Calculations on an ultrathin sheet of rhombohedral Zn2PBr [No. 160] (1 layer) with PET-OMAD-S+D3(BJ) (machine-learned potential) yield a formation energy per atom of -0.27 eV atom⁻¹.

With r2SCAN+rVV10, we obtain for neutral interstitial Ge in rhombohedral GeBi2Se4 [No. 160] (28-atom cell, from the pure elements) (remark: doubtful) an energy of formation of 1.88 eV.

With HSE, we obtain for a neutral Si vacancy defect in cubic Sn3SiC4 [No. 215] (32-atom cell) a theoretical electronic gap between occupied and empty levels of 0.188 eV, a net spin magnetization integrated over the cell of 3.999 μ_B and a largest atomic spin magnetic moment of 0.398 μ_B.

With GGA-PBE, we obtain for monoclinic Hg3O2Cl2 (010) [No. 14] (10.6 Å film) (remark: doubtful: the cells may differ in a second way, such as a distortion that only some of them made, so their differences needn't come from the stated change) a conduction band minimum below the vacuum level of 5.23 eV.

Calculations on hexagonal HfWN2 [No. 187] with GGA-PBEsol yield a density of states N(E) averaged over approximately EF ± 0.4 eV of 0.301 states/eV per atom.

With rev-vdW-DF2, we obtain for an ultrathin sheet of monoclinic SnPtS2Se2 [No. 10] (2 layers) a conduction band minimum below the vacuum level of 4.96 eV.

With MACE-MPA-0 (machine-learned potential), we obtain for a neutral Na vacancy defect (site 1 of 2) in orthorhombic Na3Ag2Cl5 [No. 71] (30-atom cell, from the pure elements) an energy of formation of 3.09 eV.

Calculations on rhombohedral magnesium metastannate [No. 155] with HSE06@PBE yield a theoretical E_gap of 3.95 eV. Experimentally, MgSnO3 (phase not stated) has an optical gap of 3.38 eV (film, direct allowed, spray-deposited from 1:1 Mg:Sn solution, annealed at 500 C, Tauc plot).

With GGA-PBEsol, we obtain for ilmenite-type magnesium titanium trioxide (11-20) (5.1 Å film) (remark: doubtful: it includes the strain energy of another functional's geometry) a surface formation energy of 1.38 J/m2.

Calculations on neutral interstitial Y in half-Heusler YNiBi (24-atom cell, from the pure elements) with PET-OMat-S (machine-learned potential) yield an energy of formation of 2.40 eV.

Calculations on tetragonal hafnium zirconate (110) [No. 88] (3.6 Å film) with MACE-MPA-0 (machine-learned potential) yield a surface formation energy of 0.83 J/m2.

With AM05, we obtain for monoclinic zinc metasilicate (100) [No. 12] (11.8 Å film) a theoretical min. direct gap of 1.310 eV.

With PBE+D3(BJ), we obtain for orthorhombic W2HfSnS8 [No. 25] (remark: doubtful: the cell and its end members may not have kept one structure) an energy relative to the composition-weighted average of WSnS4 and WHfS4 in their Pmma forms of 13.68 meV atom⁻¹.

Calculations on substitutional As on the Se site (next to 4 Zn) in monoclinic MgZn4Se3Te2 [No. 8] (6.67% As) with GGA-PBEsol yield a theoretical widest gap in the density of states around EF of 1.175 eV and a theoretical electronic gap between occupied and empty levels of 0.000 eV.

With r²SCAN, we obtain for monoclinic Ga2Al3As5 (11-20) [No. 8] (4.0 Å film) a mean nearest-neighbour (NN) spacing of 2.386 Å, a separation of the film's two opposite outermost atomic planes of 2.467 Å and a minimum atomic pair distance r_min of 2.383 Å.

With revTPSS, we obtain for hexagonal tungsten silicide (0001) (8.8 Å film) (remark: doubtful) a workfunction of 4.23 eV. Experimentally, WSi2 (I4/mmm) has a work function of 4.62 eV.

With GGA-PBE, we obtain for hexagonal La5Sb3 [No. 193] (remark: doubtful) a density of states N(E) averaged over approximately EF ± 0.4 eV of 0.963 states/eV per atom.

Calculations on orthorhombic TiCrH (010) [No. 38] (4.8 Å film) with GGA-PBEsol (remark: doubtful) yield a density of states N(E) averaged over approximately EF ± 0.2 eV of 0.906 states/eV per atom.

Calculations on tetragonal thallium gallium ditelluride (101) [No. 140] (10.5 Å film) with GGA-PBEsol yield a conduction band minimum below the vacuum level of 4.19 eV.

Calculations on a neutral Bi antisite on the Sb site (site 1 of 3) in a sheet of BiSb3Se6 (20-atom cell) with GGA-PBEsol yield a conduction band minimum below the vacuum level of 4.94 eV.

With LAK, we obtain for BaSrHfTiO6 [Pmmm] (remark: doubtful) a hole conductivity effective mass (directional harmonic mean) of 1.298 m0.

Calculations on monoclinic FeMoSi2 (001) [No. 4] (14.0 Å film) with GGA-PBE yield a magnetic moment per atom of 0.33 μB/atom.

Calculations on substitutional Ta on the Nb site (site 2 of 2) in orthorhombic Nb2WMoS8 [No. 25] (1 in 4) with rev-vdW-DF2 (remark: doubtful: the cells may differ in a second way, such as a distortion that only some of them made, so their differences needn't come from the stated change) yield a density of states N(E) averaged over approximately EF ± 0.4 eV of 0.370 states/eV per atom.

Calculations on the (010) surface of In4AlGaAs6 [Cm] (6.3 Å film) with GGA-PBEsol yield a surface formation energy of 0.63 J/m2.

With GGA-PBEsol, we obtain for the (11-20) surface of GaAlInP3 [P3m1] (5.9 Å film) a surface formation energy of 0.86 J/m2.

With r2SCAN+rVV10, we obtain for ferroelectric LiTaO3 [R3c] a mean atomic volume of 10.4 A^3/atom. As measured, it has a volume of 10.57 Å³/atom (293 K, diffraction).

With GGA-PBE, we obtain for orthorhombic Ge2N2O (010) [No. 36] (11.7 Å film) a surface formation energy of 1.44 J/m2.

Calculations on substitutional As on the S site in rhombohedral KYS2 [No. 166] (7.14% As) with GGA-PBE yield a net spin magnetization integrated over the cell of 0.999 μ_B and a largest atomic spin magnetic moment of 0.287 μ_B.

Calculations on hexagonal Ca3Au3PSb2 [No. 174] with AM05 (remark: doubtful: it includes the strain energy of another functional's geometry) yield a formation energy per atom of -0.77 eV atom⁻¹.

With LDA, we obtain for Sn2Ge5C [Pm] a density of states N(E) averaged over approximately EF ± 0.4 eV of 0.257 states/eV per atom.

Calculations on an ultrathin sheet of rhombohedral In2SeS [No. 160] (2 layers) with LDA (remark: doubtful) yield a conduction band minimum below the vacuum level of 5.18 eV.

Calculations on the (010) surface of Al3PAsSb [Cm] (8.2 Å film) with GGA-PBE (remark: doubtful: it includes the strain energy of another functional's geometry) yield a surface formation energy of 0.68 J/m2.